Simulation summary

tetragonal Al$_2$SnS (space group #122) / r2SCAN / theoretical density: 3.438 g cm⁻³ / mean distance to the closest neighbouring atom: 2.481 Å / cell parameter a: 5.796 Å / unit-cell parameter c: 11.77 Å / average nearest-neighbor distance at the 4-coordinate S site: 2.435 Å
tetragonal BaLaTe$_2$F (space group #129) / HSE06 / theoretical density: 5.475 g cm⁻³ / mean distance to the closest neighbouring atom: 2.908 Å / cell parameter a: 4.577 Å / unit-cell parameter c: 15.94 Å / average distance from the Te site to the atoms in its nearest-neighbour shell: 3.250 Å
TiNbGa2As2 (space group P4mm) / r2SCAN / theoretical density: 7.028 g cm⁻³ / mean distance to the closest neighbouring atom: 2.604 Å / cell parameter a: 3.580 Å / unit-cell parameter c: 7.930 Å / average nearest-neighbor distance at the 8-coordinate Ga site: 2.679 Å
cubic VIrCoSn (space group #216) / PBEsol / theoretical density: 12.12 g cm⁻³ / mean distance to the closest neighbouring atom: 2.656 Å / cell parameter a: 6.133 Å / average nearest-neighbor distance at the 8-coordinate V site: 2.656 Å
rhombohedral Li$_6$WO$_6$ (space group #148) / PBEsol / theoretical density: 4.392 g cm⁻³ / mean distance to the closest neighbouring atom: 1.930 Å / cell parameter a: 7.796 Å / unit-cell parameter c: 6.928 Å / average nearest-neighbor distance at the 6-coordinate W site: 1.930 Å
cubic W$_6$NiGa (space group #200), (110) in-plane biaxial strain of +2.4% / r2SCAN / theoretical density: 16.55 g cm⁻³ / mean distance to the closest neighbouring atom: 2.550 Å / minimum distance from W to its nearest neighbors: 2.468 Å / longest W–X distance (X = first-shell neighbor): 3.104 Å / lattice strain perpendicular to the (110) planes: -1.970 %
rhombohedral AlBSb$_2$ (space group #160) / r2SCAN / theoretical density: 4.922 g cm⁻³ / mean distance to the closest neighbouring atom: 2.412 Å / cell parameter a: 4.033 Å / unit-cell parameter c: 40.42 Å / average distance from the Sb site to the atoms in its nearest-neighbour shell: 2.477 Å
orthorhombic NiRh$_2$Cu$_5$ (space group #47) / r2SCAN / theoretical density: 9.997 g cm⁻³ / mean distance to the closest neighbouring atom: 2.560 Å / cell parameter a: 2.577 Å / lattice parameter b: 5.183 Å / unit-cell parameter c: 7.240 Å / average nearest-neighbor distance at the 12-coordinate Rh site: 2.576 Å
rhombohedral RuNi$_3$Ag$_3$Al (space group #160) / r2SCAN / theoretical density: 9.381 g cm⁻³ / mean distance to the closest neighbouring atom: 2.547 Å / cell parameter a: 4.272 Å / unit-cell parameter c: 21.09 Å / average nearest-neighbor distance at the 14-coordinate Ag site: 2.796 Å
tetragonal Pu$_3$Ge (space group #99) / PBEsol / theoretical density: 16.25 g cm⁻³ / mean distance to the closest neighbouring atom: 2.977 Å / cell parameter a: 4.358 Å / unit-cell parameter c: 4.331 Å / average nearest-neighbor distance at the 12-coordinate Ge site: 3.076 Å
tetragonal CoAg (space group #129) / PBEsol / theoretical density: 10.17 g cm⁻³ / mean distance to the closest neighbouring atom: 2.528 Å / cell parameter a: 2.731 Å / unit-cell parameter c: 7.308 Å / average nearest-neighbor distance at the 12-coordinate Ag site: 2.784 Å
CrZrNbN3 (space group I4mm) / PBEsol / theoretical density: 7.333 g cm⁻³ / mean distance to the closest neighbouring atom: 2.068 Å / cell parameter a: 3.112 Å / unit-cell parameter c: 13.01 Å / average nearest-neighbor distance at the 6-coordinate Zr site: 2.202 Å
orthorhombic WV$_2$CrN$_4$ (space group #65) / r2SCAN / theoretical density: 8.687 g cm⁻³ / mean distance to the closest neighbouring atom: 2.091 Å / cell parameter a: 5.965 Å / lattice parameter b: 8.515 Å / unit-cell parameter c: 2.964 Å / average nearest-neighbor distance at the 6-coordinate W site: 2.147 Å
trigonal Ta$_3$MoW$_2$C$_3$ (space group #156) / r2SCAN / theoretical density: 14.68 g cm⁻³ / mean distance to the closest neighbouring atom: 2.148 Å / cell parameter a: 3.086 Å / unit-cell parameter c: 14.30 Å / average nearest-neighbor distance at the 3-coordinate Mo site: 2.125 Å
monoclinic C$_{16}$H$_{12}$Te$_2$ (space group #4) / HSE06+D3 / theoretical density: 2.097 g cm⁻³ / mean distance to the closest neighbouring atom: 1.223 Å / cell parameter a: 9.331 Å / lattice parameter b: 6.465 Å / unit-cell parameter c: 12.08 Å / angle β between the conventional lattice vectors a and c: 93.11 deg
monoclinic NpCuS$_2$ (space group #14) / PBEsol / theoretical density: 8.651 g cm⁻³ / mean distance to the closest neighbouring atom: 2.372 Å / cell parameter a: 6.226 Å / lattice parameter b: 6.887 Å / unit-cell parameter c: 6.610 Å / angle β between the conventional lattice vectors a and c: 98.90 deg
trigonal Nb$_6$C (space group #162) / PBEsol / theoretical density: 8.227 g cm⁻³ / mean distance to the closest neighbouring atom: 2.147 Å / cell parameter a: 5.122 Å / unit-cell parameter c: 5.058 Å / average distance from the Nb site to the atoms in its nearest-neighbour shell: 2.147 Å
PtIr2Ge4 (space group R-3m) / r2SCAN / theoretical density: 12.22 g cm⁻³ / mean distance to the closest neighbouring atom: 2.516 Å / cell parameter a: 3.891 Å / unit-cell parameter c: 27.06 Å / average nearest-neighbor distance at the 8-coordinate Ir site: 2.581 Å
trigonal MgPb$_5$Se$_2$Te$_4$ (space group #156) / PBEsol / theoretical density: 6.380 g cm⁻³ / mean distance to the closest neighbouring atom: 3.007 Å / cell parameter a: 5.283 Å / unit-cell parameter c: 18.62 Å / average nearest-neighbor distance at the 4-coordinate Pb site: 3.047 Å
tetragonal Ti$_8$V (space group #139) / PBEsol / theoretical density: 4.965 g cm⁻³ / mean distance to the closest neighbouring atom: 2.700 Å / cell parameter a: 9.552 Å / unit-cell parameter c: 3.181 Å / average distance from the Ti site to the atoms in its nearest-neighbour shell: 2.875 Å
In2AsPO6 (space group R3m) / HSE06 / theoretical density: 4.613 g cm⁻³ / mean distance to the closest neighbouring atom: 1.787 Å / cell parameter a: 5.741 Å / unit-cell parameter c: 16.33 Å / average distance from the In site to the atoms in its nearest-neighbour shell: 2.157 Å
orthorhombic Cu$_2$ZnGeTe$_4$ (space group #39) / r2SCAN / theoretical density: 5.870 g cm⁻³ / mean distance to the closest neighbouring atom: 2.566 Å / cell parameter a: 8.521 Å / lattice parameter b: 8.614 Å / unit-cell parameter c: 11.96 Å [expt.: Cu2ZnGeTe4 (stannite, I-42m): density 6.067 g/cm³ (300 K, X-ray)]
cubic Mn$_3$Ge (space group #221), ε_[001] = +1.5%, uniaxial / PBEsol / theoretical density: 8.482 g cm⁻³ / mean distance to the closest neighbouring atom: 2.524 Å / minimum distance from Mn to its nearest neighbors: 2.524 Å / longest Mn–X distance (X = first-shell neighbor): 2.552 Å / mean lateral strain ε$_{lat}$: -0.641 %
monoclinic CuFe$_3$PtNi (space group #6) / PBEsol / theoretical density: 11.25 g cm⁻³ / mean distance to the closest neighbouring atom: 2.496 Å / cell parameter a: 4.407 Å / lattice parameter b: 2.615 Å / unit-cell parameter c: 6.209 Å / angle β between the conventional lattice vectors a and c: 91.25 deg
trigonal ordered Mg$_{0.25}$Cd$_{0.75}$S$_{0.75}$Te$_{0.25}$ (space group #156) / r2SCAN / theoretical density: 4.492 g cm⁻³ / mean distance to the closest neighbouring atom: 2.561 Å / cell parameter a: 4.245 Å / unit-cell parameter c: 27.72 Å / average nearest-neighbor distance at the 4-coordinate Cd site: 2.625 Å
rhombohedral In$_3$Al$_4$AsBi$_6$ (space group #160) / r2SCAN / theoretical density: 6.324 g cm⁻³ / mean distance to the closest neighbouring atom: 2.756 Å / cell parameter a: 4.552 Å / unit-cell parameter c: 78.20 Å / average nearest-neighbor distance at the 4-coordinate Bi site: 2.804 Å
SiO2 (space group Pnma) / r2SCAN / theoretical density: 3.953 g cm⁻³ / mean distance to the closest neighbouring atom: 1.764 Å / cell parameter a: 8.668 Å / lattice parameter b: 2.674 Å / unit-cell parameter c: 4.356 Å / average nearest-neighbor distance at the 7-coordinate Si site: 1.910 Å [expt.: SiO2 (phase not stated): density 2.65 g/cm³ (crystalline)]
monoclinic Sc$_8$Au$_6$ZnIn (space group #12) / r2SCAN / theoretical density: 9.069 g cm⁻³ / mean distance to the closest neighbouring atom: 2.867 Å / cell parameter a: 16.00 Å / lattice parameter b: 4.795 Å / unit-cell parameter c: 8.341 Å / angle β between the conventional lattice vectors a and c: 99.80 deg
monoclinic AgNaZn$_3$O$_4$ (space group #8) / r2SCAN / theoretical density: 5.632 g cm⁻³ / mean distance to the closest neighbouring atom: 2.015 Å / cell parameter a: 11.28 Å / lattice parameter b: 3.364 Å / unit-cell parameter c: 8.063 Å / angle β between the conventional lattice vectors a and c: 131.1 deg
demicheleite-(Cl) (bismuth sulfochloride) / r2SCAN+D3(BJ) / theoretical density: 5.944 g cm⁻³ / mean distance to the closest neighbouring atom: 2.712 Å / cell parameter a: 7.807 Å / lattice parameter b: 3.989 Å / unit-cell parameter c: 9.922 Å / average nearest-neighbor distance at the 2-coordinate Cl site: 2.908 Å [expt.: density 6.04 g/cm³ (298 K, X-ray), a = 7.75, b = 3.994, c = 9.976 Å (powder X-ray diffraction, on the paper's own axes)]
hexagonal Y$_3$RuZn$_3$Ge$_2$ (space group #189) / r2SCAN / theoretical density: 6.736 g cm⁻³ / mean distance to the closest neighbouring atom: 2.719 Å / cell parameter a: 6.937 Å / unit-cell parameter c: 4.195 Å / average nearest-neighbor distance at the 6-coordinate Zn site: 2.730 Å
hexagonal FeNiAs (space group #189) / PBEsol / theoretical density: 8.800 g cm⁻³ / mean distance to the closest neighbouring atom: 2.313 Å / cell parameter a: 5.955 Å / unit-cell parameter c: 3.492 Å / average nearest-neighbor distance at the 12-coordinate Ni site: 2.559 Å